DFT results

AM05 predicts that intermetallic Ta3Pd2 in I4/mmm, #139 (+3% (100) biaxial strain) has a computed electronic band gap of 0.0 eV.
DFT-HSE06 predicts that CrCuO3SSr2 in Pmmn, #59 (udud magnetic order) (remark: doubtful) has a computed electronic band gap of 2.6 eV.
HSE06+D3(BJ) predicts that tin oxide (SnO) in Pmn2_1, #31 (-1.5% (100) biaxial strain) has a computed electronic band gap of 1.7 eV. Experiment gives unstrained SnO (P4/nmm) a band gap of 0.7 eV.
DFT (LDA) gives AuIn2 in Pnma (-3% biaxial strain in the (001) plane) a computed electronic band gap of 0.0 eV. In the lab, unstrained AuIn2 (Fm-3m) shows a band gap of 0 eV (a metal, no gap).